Calculated properties

crystal, symmetry, system, measured, theory, cell volume per atom [Å³/atom]
Ni8Al3B, P422, -, -, MS1, 11.1
A15 Ta3Au, Pm-3n, -0.5% biaxial strain in the (001) plane, unstrained Ta3Au (Pm-3n): volume = 17.78 Å³/atom (diffraction), r2SCAN+SOC, 17.5
trigonal WNbC2 (tungsten niobium carbide), #157, -, -, PET-OMat-S (machine-learned potential), 11.8
orthorhombic Rb2NbSeI2Br3, #42, -, -, mBEEF, 38.3
tetragonal Zr-Cu-Sn compound ZrCu2Sn2, #139, -, -, MACE-MPA-0 (machine-learned potential), 19.1
trigonal Sc6Sn2O (scandium tin oxide), #164, -, -, DFT (r2SCAN), 19.8
LaLu2Zn, P4mm, -, -, PET-OMat-S (machine-learned potential), 28.0
trigonal Hf2TaW2N5 (hafnium tantalum tungsten nitride), #156, -, -, DFT (PBEsol), 10.8
monoclinic Al2STeSe, #9, -, -, DFT-LDA, 25.0
La4Sc4SeS, C2/m, -, -, DFT (PBEsol), 26.3
orthorhombic MoGeSi, #43, -, -, GAM, 13.5
tetragonal Ta-Nb compound TaNb3, #129, -, -, DFT (PBEsol), 17.5
Fe2Co, P-3m1, -, -, SevenNet-l3i5 (machine-learned potential), 11.7
rhombohedral Bi3AsSe6, #160, under biaxial strain of -1% in the (0001) plane, -, r2SCAN+D3(BJ), 27.1
CaAuSi, P4/nmm, -, -, DFT (PBEsol), 21.1
triclinic Ta3NbAs4P4, #1, -, -, hybrid DFT (HSE06), 16.8
rhombohedral Ca2BiBr (calcium bismuth bromide), #166, "ε_[0001] = +2%, uniaxial", -, DFT (PBEsol), 32.0
Ga2BAs3, I-4m2, +1.5% biaxial strain in the (001) plane, -, DFT (PBEsol), 19.8
tetragonal Mo4SiGe, #97, -, -, DFT (PBEsol), 14.6
tetragonal Rb2CrCl4 (rubidium chromium chloride), #139, -, volume = 29.78 Å³/atom (diffraction), DFT (PBEsol), 27.6
trigonal TiSi3C4, #156, -, -, DFT (PBEsol), 10.9
cubic CsVN2 (cesium vanadium nitride), #227, -, -, DFT-LDA, 17.5
monoclinic Ag2BrI3, #6, -, -, r2SCAN+D3(BJ), 32.5
tetragonal Ba-Zn compound BaZn3, #123, -, -, DFT (PBEsol), 21.5
Rh2PdZn3, P4/mmm, at 4 GPa, -, DFT (r2SCAN), 13.2
monoclinic Cs3RbLi2P2 (cesium rubidium lithium phosphide), #6, "ε_[100] = -3%, uniaxial", -, DFT (PBEsol), 32.7
tetragonal TiWV2Ge2 (titanium tungsten vanadium germanide), #99, -, -, SCAN, 14.4
tetragonal ZrNi2Si2 (zirconium nickel silicide), #139, -, volume = 13.61 Å³/atom (diffraction), mBEEF, 13.3
tetragonal SrRhCoP2 (strontium rhodium cobalt phosphide), #119, -, -, DFT (r2SCAN), 17.4
Nb3CuRh2, C2/m, -, -, DFT (PBEsol), 15.1
rhombohedral MnSiO3, #148, under biaxial strain of -0.8% in the (0001) plane, unstrained MnSiO3 (P-1): volume = 11.50 Å³/atom (diffraction), DFT (PBEsol), 9.3
tetragonal K2MgCdSb2 (potassium magnesium cadmium antimonide), #115, -, -, DFT (PBEsol), 31.1